{"compound": "HfMo2N3", "space_group": "Cm, no. 8", "method": "PET-MAD-S 1.6 (machine-learned potential)", "cell volume per atom [Å3/atom]": 11}
{"compound": "SnSi4Ge5", "space_group": "Cm", "system": "+0.8% uniaxial strain along [001]", "method": "PBE+rVV10L", "remark": "doubtful: the gap is so narrow that the bands may be inverted", "CBM effective mass [m₀]": 0.24}
{"compound": "Ni3CuIn2", "space_group": "P-6m2, no. 187", "system": "at p = 3 GPa", "method": "PBEsol", "cell volume per atom [Å3/atom]": 13}
{"compound": "Na7VO6", "space_group": "R3", "method": "PBE+U", "a [Å]": 6.437, "unit cell dimension c [Å]": 15.13}
{"compound": "TiV4Si3", "space_group": "I4/mcm, no. 140", "system": "under biaxial strain of -2.4% in the (001) plane", "method": "LDA", "cell volume per atom [Å3/atom]": 12}
{"compound": "RuWO5", "space_group": "Amm2, no. 38", "method": "r2SCAN+rVV10", "remark": "doubtful: it includes the strain energy of another functional's geometry", "E_form [eV atom⁻¹]": -1.7}
{"compound": "Sc2TaVO8", "space_group": "I-4", "system": "-3% biaxial strain in the (001) plane", "method": "AM05", "calculated direct band gap [eV]": 2.570}
{"compound": "GeSi2O6", "space_group": "C222, no. 21", "system": "-0.8% axial strain in the [001] direction", "method": "PBE", "remark": "doubtful: the differences between the cells may be largely numerical noise or rounding", "hole eff. mass (directional harmonic avg.) [m₀]": 2.857}
{"compound": "HfVS4", "system": "2D sheet", "method": "PBEsol", "magnetization M [μB/atom]": 0.2}
{"compound": "MgHgCl4", "space_group": "P-4m2", "system": "at 2 GPa", "method": "PBE+D3(BJ)", "cell volume per atom [Å3/atom]": 23}
{"compound": "ordered MnSe0.5Te0.5", "space_group": "P-6m2, no. 187", "system": "-1.2% axial strain in the [0001] direction", "method": "SevenNet-l3i5 (machine-learned potential)", "cell volume per atom [Å3/atom]": 21}
{"compound": "cubic perovskite potassium nickel trifluoride", "space_group": "Pm-3m, no. 221", "system": "under biaxial strain of +0.75% in the (001) plane", "method": "PBEsol", "remark": "not the ground state", "magnetization M [μB/atom]": 0.4}
{"compound": "Ca2MgZn3O6", "space_group": "R3, no. 146", "system": "under biaxial strain of -2% in the (0001) plane", "method": "HSE06@PBE", "calculated direct band gap [eV]": 3.413}
{"compound": "GaBN2", "space_group": "P-62m, no. 189", "system": "at p = 2 GPa", "method": "HSE06@PBE", "calculated E_gap [eV]": 3.3}
{"compound": "AgBiO2", "space_group": "R-3m, no. 166", "method": "LDA", "density ρ [g/cm^3]": 8.202, "⟨dNN⟩ [Å]": 2.096, "a [Å]": 3.616, "unit cell dimension c [Å]": 18.71, "minimum pair distance r_min around Bi sites [Å]": 2.365}
{"compound": "BaMnPBi", "space_group": "I4/mmm", "system": "-1.5% uniaxial strain along [001]", "method": "PBE", "remark": "not the ground state", "cell volume per atom [Å3/atom]": 28}
{"compound": "In6AlPAs6", "space_group": "Cm, no. 8", "system": "under biaxial strain of -1% in the (010) plane", "method": "SevenNet-0+D3(BJ) (machine-learned potential)", "strain energy Es [meV/atom]": 1.414, "avg. in-plane stress (+ = tension) [GPa]": -0.843}
{"compound": "CSi3O8", "space_group": "C2/m, no. 12", "method": "r2SCAN", "remark": "doubtful: two programs disagree under PBEsol", "CBM effective mass [m₀]": 0.77}
{"compound": "In2Ga5AlN8", "space_group": "Cm, no. 8", "method": "PBE", "cell volume per atom [Å3/atom]": 13}
{"compound": "Fe2CoCu", "space_group": "P2/m, no. 10", "system": "at the lattice parameters of Fe2CoPd", "method": "PBEsol", "magnetization M [μB/atom]": 1.8}
{"compound": "ordered Ta0.5Nb0.5", "space_group": "Cmmm, no. 65", "method": "r2SCAN", "N(E) within ~0.2 eV of EF [states/eV per atom]": 1.341, "average vF [10⁵ m/s]": 5.547, "arithmetic mean of the Voigt and Reuss shear moduli [GPa]": 48.94, "E_VRH [GPa]": 135.1, "Poisson's ratio νH in the Hill approximation": 0.380, "longitudinal sound speed in the polycrystalline material [km s⁻¹]": 4.486}
{"compound": "baddeleyite-type TaNO", "system": "+1.5% axial strain in the [100] direction", "method": "PBE", "calculated E_gap [eV]": 2.1, "expt.": "unstrained TaNO (P21/c): optical gap = 2.4 eV (at an unstated temperature, by diffuse reflectance)"}
{"compound": "hübnerite (manganese tungstate)", "system": "under biaxial strain of +4.5% in the (100) plane", "method": "PBEsol", "magnetization M [μB/atom]": 0.8}
{"compound": "MgSnO3", "space_group": "I4/mcm", "method": "PBE", "density ρ [g/cm^3]": 5.193, "⟨dNN⟩ [Å]": 2.094, "a [Å]": 5.564, "unit cell dimension c [Å]": 7.892, "mean Sn-site bond distance (CN = 6) [Å]": 2.052}